Formula & Symmetry & System & Functional & Remark & Result & measured \\
\hline
ordered Sc$_{0.5}$Al$_{0.5}$N & No. 166 & - & PBE & - & directionally averaged hole effective mass (harmonic mean) 0.455 m₀ & - \\
ZrNb3N4 & R-3m & - & PBEsol & doubtful & DOS within ~0.2 eV of E$_{F}$ 0.456 states/eV per atom & - \\
ferrous disulfide & No. 58 & on the lattice of FeSe2 & r2SCAN & - & G$_{H}$ 72.65 GPa; aggregate Young's modulus Y (VRH) 147.7 GPa; ν (Hill average) 0.016; longitudinal sound velocity v$_{l}$ (polycrystalline) 6.051 km/s; polycrystalline transverse sound velocity 4.242 km/s & unstrained FeS2 (Pa-3): shear modulus 125.7 GPa (295 K, Voigt-Reuss-Hill average of measured elastic constants); unstrained FeS2 (pyrite, Pa-3): Young's modulus 299.9 GPa, Poisson's ratio 0.15, longitudinal speed of sound 8000 m/s (average velocity for the mineral), transverse speed of sound 5030 m/s \\
Ta4Nb4As3P5 & Pm & +1.6% uniaxial strain along [100], other dimensions held & WC & - & DOS within ~0.4 eV of E$_{F}$ 0.247 states/eV per atom & - \\
VReS4 & P-3m1 & +1.5% (0001) biaxial strain & PBE+D3(BJ) & - & unit cell dimension a 3.180 angstrom; c-axis length 22.95 angstrom; crystallographic density D$_{x}$ 6.035 g/cc; avg. NN distance r$_{NN}$ 2.370 angstrom; minimum first-shell distance around Re 2.389 angstrom; distance from Re to its farthest first-shell neighbor 2.405 angstrom & - \\
1T-hafnium(IV) sulfide & No. 164 & -1% biaxial strain in the (0001) plane & LDA & - & V/N 20.3 Å3/atom & - \\
Zr$_{4}$S$_{3}$Se$_{3}$Te$_{2}$ & No. 6 & - & PBE+D3(BJ) & - & average of the 6 shortest interatomic distances from the Zr site 2.690 angstrom & - \\
RuNi3 & Pmmn & +3.38% shear strain between [001] and [100] & PBE & - & DOS within ~0.2 eV of E$_{F}$ 1.784 states/eV per atom & - \\